DFT results

orthorhombic PbSO3 in Pnma, no. 62 was studied in HSE06 hybrid DFT, where its computed band gap equals 5.0 eV.

Within HSEsol, monoclinic Cs2KSb3 in C2, no. 5 is found to have a computed band gap of 1.4 eV.

Li2CaGeO4 in I-42m was studied in HSE06 hybrid DFT, where its computed band gap equals 6.2 eV.

Ca2ZnN2 in I4/mmm was studied in DFT (PBE), where its computed band gap equals 0.8 eV. Experiment gives it a band gap of 1.6 eV (crystalline Ca2ZnN2, powder).

HSBr in P21 was studied in HSE06 hybrid DFT, where its computed band gap equals 2.5 eV.

monoclinic PbLu2Se4 in C2/m, no. 12 was studied in HSE06 hybrid DFT, where its computed band gap equals 2.6 eV.

Within DFT (PBE), trigonal NaIrPtP2 in P3121, no. 152 is found to have a computed band gap of 0.0 eV.

Within r2SCAN+D4, triclinic Bi2AlTe2Br5 in P-1, no. 2 is found to have a computed band gap of 1.2 eV.

Within r2SCAN+U, FeVO4 in C2 is found to have a computed band gap of 2.4 eV. Experiment gives FeVO4 (phase I, P-1) a band gap of 2.1 eV.

CePt2B2C in I4/mmm was studied in r2SCAN meta-GGA, where its computed band gap equals 0.0 eV.

trigonal LiLaS2 in P3m1, no. 156 was studied in HSE06 hybrid DFT, where its computed band gap equals 3.8 eV.

Within HSE06 hybrid DFT, rhombohedral Li2HfN2 in R-3m, no. 166 is found to have a computed band gap of 2.3 eV.